DFT results

DFT-PBEsol predicts that Ir2Cr2TiHf3 (I4mm, No. 107) has an energy of formation of -0.44 eV/atom. DFT-r2SCAN gives a neutral O vacancy in La2Sc2In2O (I4/mmm) (35-atom cell) a density of states within about 0.4 eV of the Fermi level of 0.620 states/eV per atom. DFT-HSE06 gives a neutral Zr vacancy in Hf2Zr2Co2In5 (P2/m) (33-atom cell) a density of states within about 0.4 eV of the Fermi level of 0.431 states/eV per atom. DFT-HSE06 predicts that I substituting for S (site 1 of 3) in Li5GaS4 (P21/m) (1 in 16) has a lattice constant a of 6.434 Å, a lattice constant b of 7.841 Å, a lattice constant c of 6.910 Å, a mean distance from the doped site to its 7 nearest neighbours of 2.839 Å and a change in volume per atom of 4.264 %. Experiment gives undoped GaN (wurtzite, P63mc) a band gap of 3.51 eV (2 K). DSH predicts that gallium-site gold (AuGa) in GaN (25% Au) has a calculated widest gap near the Fermi level of 0.236 eV, a calculated gap between filled and empty levels of 0.000 eV, a net spin moment of the cell of 0.080 μB and a largest spin moment on one atom of 0.048 μB. r2SCAN+rVV10 predicts that lead-site indium (InPb) (next to 1 Se and 5 Te) in ordered PbSe0.25Te0.75 (P-1, No. 2) (1 in 16) has a substitution energy of 0.53 eV. r2SCAN+D3(BJ) predicts that a neutral vacancy on the scandium sublattice (VSc) in Sc4Y (C2/m, No. 12) (30-atom cell, Y-rich) has a defect formation energy of 1.79 eV. DFT-PBEsol predicts that ordered ScSe0.5S0.5 (P63/mmc, No. 194) has a volume of 18.2 Å³/atom. SG4 predicts that In2Ba3AsP3 (Cm, No. 8) (remark: doubtful: it includes the strain energy of another functional's geometry) has an energy of formation of -0.75 eV/atom. DFT-r2SCAN gives Cu substituting for Sn in rock-salt SnSe (Fm-3m) (1 in 16) (remark: doubtful: the cells may differ in a second way, such as a distortion that only some of them made, so their differences needn't come from the stated change) a substitution energy of 0.47 eV. DFT-PBEsol gives boron-site cadmium (CdB) in LiBC (P63/mmc, No. 194) (1 in 18) a substitution energy of 7.91 eV. DFT (LDA) gives the (1 0 0) surface plane of CrP2 (C2/m, No. 12) (10.6 Å film) (remark: doubtful: it includes the strain energy of another functional's geometry) a surface energy of 1.82 J/m2.